Calculated properties

Ga7N2P2As3 [R3m], -0.75% biaxial strain in the (0001) plane | DFT-LDA | calculated Eg 0.00 eV
orthorhombic YNi₄Si [Cmmm] | HISS | calculated Eg 0.00 eV
tetragonal Rb₄GaBr₅ [I4] | LAK (remark: doubtful: it includes the strain energy of another functional's geometry) | enthalpy of formation -1.85 eV atom⁻¹
orthorhombic ordered In₀.₂₅Al₀.₇₅P₀.₂₅As₀.₇₅ [Pmm2], -1% uniaxial strain along [010] | optB88-vdW | V/N 24.1 Å³ per atom
CaYB2O6 [R-3] | HSE06 hybrid DFT | lowest zone-center optical phonon frequency (negative if imaginary) 113.3 cm⁻¹
BaSr2Ga3 [P-1] | PET-OMAD-S (machine-learned potential) | enthalpy of formation -0.41 eV atom⁻¹
cubic LiCaZrAu [F-43m] | PET-OMAD-S+D3(BJ) (machine-learned potential) | lowest zone-center optical phonon frequency (negative if imaginary) 98.10 cm⁻¹
tetragonal ZrFeNiSi₂ [I-4m2] | r2SCAN+rVV10 | electronic DOS in a window of about ±0.2 eV centered on the Fermi energy 0.491 states/eV per atom
RuB [P-6m2], +3.6% biaxial strain in the (11-20) plane | PET-OMAD-S (machine-learned potential) | V/N 10.4 Å³ per atom
tetragonal Al₆PAs₅ [P-4m2] | HSE06 hybrid DFT | calculated Eg 2.05 eV
trigonal ZrCo₂P₂ [P-3m1], at 1.5 GPa | DFT-LDA | V/N 13.4 Å³ per atom
Bi2O2Se [I4/mmm], -1% uniaxial strain along [100] | r2SCAN meta-GGA | V/N 18.5 Å³ per atom [measured: unstrained Bi2O2Se (I4/mmm): volume = 18.49 Å³/atom (diffraction)]
InGaPAs [Pmm2], on the lattice of InAlPAs | LAK | calculated Eg 0.96 eV
rhombohedral CuPtF₆ [R-3], -2% uniaxial strain along [0001] | r2SCAN meta-GGA | unit-cell edge length a 4.996 angstrom | length of lattice vector c 13.48 angstrom | density ρ 6.371 g/cm3 | average nearest-neighbour interatomic distance 1.956 angstrom | shortest Pt–neighbor distance in the first coordination shell 1.951 angstrom | maximum first-shell bond length around platinum 1.951 angstrom
rhombohedral ordered In₀.₈Al₀.₂P₀.₂Sb₀.₈ [R3m] | r2SCAN meta-GGA | lowest zone-center optical phonon frequency (negative if imaginary) 27.87 cm⁻¹
rhombohedral Zn₆SeTe₅ [R3] | GGA-PBEsol | V/N 26.9 Å³ per atom
orthorhombic ordered ZnSe₀.₇₅Te₀.₂₅ [Pmm2], +5.4% shear strain between [100] and [001] | r2SCAN+rVV10 (remark: without LO-TO splitting) | highest phonon wavenumber at q = 0 (without LO–TO splitting) 240 cm⁻¹
monoclinic ordered Sr₂Cd₀.₅Hg₀.₅As₂ [Cm], +1% biaxial strain in the (001) plane, other dimensions held | r2SCAN meta-GGA (remark: without LO-TO splitting) | highest phonon wavenumber at q = 0 (without LO–TO splitting) 170 cm⁻¹
Zr3NiAgCuAl3 [P-6] | vdW-DF-C09 | calculated Eg 0.00 eV
tetragonal CdSiBi₂ [I-42d], +1% uniaxial strain along [100] | DFT-LDA | V/N 32.0 Å³ per atom
trigonal SrEuCu₂As₂ [P-3m1], on the lattice of SrCaCu2As2 | GGA-PBEsol | lowest zone-center optical phonon frequency (negative if imaginary) 90.32 cm⁻¹
tetragonal Sn₄CGe₃ [P-4m2] | rev-vdW-DF2 | enthalpy of formation 0.40 eV atom⁻¹
cubic Ti₆IrSb [Pm-3] | HISS | bulk elastic modulus 167 GPa
trigonal TaWN [P31m] | GGA-PBEsol | enthalpy of formation -0.62 eV atom⁻¹